Simulation summary

| Crystal | Symmetry | System | Functional | Result | lab value |
|---|---|---|---|---|---|
| TaNi2 | I4/mmm | at 9 GPa | DFT (PBE) | lattice parameter along the a axis 3.130 angstrom; unit-cell parameter c 7.809 angstrom; mass density 12.95 g/cc; nearest-neighbor distance averaged over all atoms 2.566 angstrom; shortest center-to-vertex distance in the Ni coordination polyhedron 2.564 angstrom; longest Ni–neighbour distance in the first coordination sphere 2.610 angstrom | TaNi2 (I4/mmm) at ambient pressure: a = 3.154, c = 7.905 Å (diffraction) |
| GeBiSbTe4 | - | ultrathin sheet | DFT (PBE) | lattice parameter along the a axis 4.323 angstrom; nearest-neighbor distance averaged over all atoms 3.025 angstrom; geometric thickness (center to center of the outermost atoms) 10.97 angstrom | - |
| SnSi4C5 | I-4m2 | at 15 GPa | DFT (PBEsol) | lattice parameter along the a axis 3.102 angstrom; unit-cell parameter c 22.05 angstrom; mass density 4.558 g/cc; nearest-neighbor distance averaged over all atoms 1.881 angstrom; shortest center-to-vertex distance in the Si coordination polyhedron 1.849 angstrom; longest Si–neighbour distance in the first coordination sphere 1.869 angstrom | - |
| La2FeAlO6 | Fm-3m | at 5 GPa | DFT (r2SCAN) | lattice parameter along the a axis 7.646 angstrom; mass density 6.786 g/cc; nearest-neighbor distance averaged over all atoms 2.040 angstrom; shortest center-to-vertex distance in the O coordination polyhedron 1.861 angstrom; longest O–neighbour distance in the first coordination sphere 1.962 angstrom; volumetric strain -2.344 % | - |
| erbium orthotantalate | I-4m2 | - | DFT (PBEsol) | lattice parameter along the a axis 3.987 angstrom; unit-cell parameter c 10.91 angstrom; mass density 7.891 g/cc; nearest-neighbor distance averaged over all atoms 2.009 angstrom | - |
| V4Ni4B2Si5 | I4/mmm | - | DFT (PBE) | lattice parameter along the a axis 12.00 angstrom; unit-cell parameter c 4.783 angstrom | - |
| In2AlSbAs2 | P3m1 | +1.6% biaxial strain in the (0001) plane | DFT (PBEsol) | lattice parameter along the a axis 4.380 angstrom; unit-cell parameter c 10.49 angstrom; mass density 5.034 g/cc; nearest-neighbor distance averaged over all atoms 2.597 angstrom; shortest center-to-vertex distance in the As coordination polyhedron 2.456 angstrom; longest As–neighbour distance in the first coordination sphere 2.664 angstrom | - |
| Sr2ZrTiO6 | Fm-3m | +3% uniaxial strain along [111] | DFT (PBEsol) | lattice parameter along the a axis 8.053 angstrom; mass density 5.223 g/cc; nearest-neighbor distance averaged over all atoms 2.138 angstrom; shortest center-to-vertex distance in the Zr coordination polyhedron 2.072 angstrom; longest Zr–neighbour distance in the first coordination sphere 2.072 angstrom; mean lateral strain ε_lat -0.858 % | - |
| NbO2 | C2/m | +2.4% biaxial strain in the (100) plane | DFT (r2SCAN) | lattice parameter along the a axis 12.99 angstrom; unit-cell parameter b 3.960 angstrom; unit-cell parameter c 7.002 angstrom; mass density 4.995 g/cc; nearest-neighbor distance averaged over all atoms 1.942 angstrom; longest Nb–neighbour distance in the first coordination sphere 2.521 angstrom | unstrained NbO2 (I41/a): density 5.9 g/cm³ (single crystal, 293 K) |
| InGaAs2 | P3m1 | - | DFT (PBEsol) | lattice parameter along the a axis 4.147 angstrom; unit-cell parameter c 6.851 angstrom; mass density 5.441 g/cc; nearest-neighbor distance averaged over all atoms 2.509 angstrom; shortest center-to-vertex distance in the In coordination polyhedron 2.586 angstrom; longest In–neighbour distance in the first coordination sphere 2.634 angstrom | - |
| In4TeSeS2 | Pm | -1.5% biaxial strain in the (001) plane | DFT (PBEsol) | lattice parameter along the a axis 4.532 angstrom; unit-cell parameter b 4.050 angstrom; unit-cell parameter c 11.06 angstrom; mass density 5.973 g/cc; nearest-neighbor distance averaged over all atoms 2.605 angstrom; shortest center-to-vertex distance in the Te coordination polyhedron 2.821 angstrom | - |
| PtPdNi2Si4 | Pm | - | DFT (PBE) | lattice parameter along the a axis 5.408 angstrom; unit-cell parameter b 3.449 angstrom; unit-cell parameter c 5.876 angstrom; mass density 8.050 g/cc; nearest-neighbor distance averaged over all atoms 2.342 angstrom; angle between the a and c axes of the conventional cell 90.06 deg | - |
| Ge2Sb2Se2Te3 | Cm | - | DFT (r2SCAN) | lattice parameter along the a axis 13.52 angstrom; unit-cell parameter b 5.910 angstrom; unit-cell parameter c 9.621 angstrom; mass density 5.629 g/cc; nearest-neighbor distance averaged over all atoms 2.715 angstrom; angle between the a and c axes of the conventional cell 134.5 deg | - |
| MnCo2Cr2O8 | C2/m | - | PBE+U | lattice parameter along the a axis 9.537 angstrom; unit-cell parameter b 5.814 angstrom; unit-cell parameter c 5.055 angstrom; angle between the a and c axes of the conventional cell 97.90 deg | - |
| Ba2CuSe3 | P-6 | - | DFT (r2SCAN) | lattice parameter along the a axis 7.510 angstrom; unit-cell parameter c 4.845 angstrom; mass density 4.036 g/cc; nearest-neighbor distance averaged over all atoms 2.606 angstrom; shortest center-to-vertex distance in the Ba coordination polyhedron 3.103 angstrom; longest Ba–neighbour distance in the first coordination sphere 3.283 angstrom | - |
| alpha-quartz beryllium difluoride | - | +1.5% biaxial strain in the (0001) plane | DFT (PBEsol) | lattice parameter along the a axis 4.815 angstrom; unit-cell parameter c 5.185 angstrom; mass density 2.249 g/cc; nearest-neighbor distance averaged over all atoms 1.554 angstrom; shortest center-to-vertex distance in the Be coordination polyhedron 1.554 angstrom; longest Be–neighbour distance in the first coordination sphere 1.557 angstrom | unstrained BeF2 (P3121): a = 4.739, c = 5.188 Å (single crystal, 100 K, single-crystal X-ray diffraction); unstrained BeF2 (amorphous, glass): density 1.982 g/cm³ |